DFT results

We ran r²SCAN+D3(BJ) on tantalum ditelluride (TaTe<sub>2</sub>) (space group Fmm2) and found that its crystallographic density D<sub>x</sub> is 8.765 g/cc, its mean nearest-neighbour distance is 2.789 Å, its a is 3.696 Å, its length of lattice vector b is 14.08 Å, its c is 6.352 Å and its mean Te-site bond distance (CN = 3) is 2.792 Å. In the lab, TaTe2 (monoclinic, C2/m) shows a density of 9.4 g/cm³ (298 K).
We ran vdW-DF2 on AlB2-type CrB2 (space group P6/mmm) and found that its average volume per atom is 7.9 Å³/atom. Measurements on CrB2 (P6/mmm) find a volume of 7.82 Å³/atom (diffraction).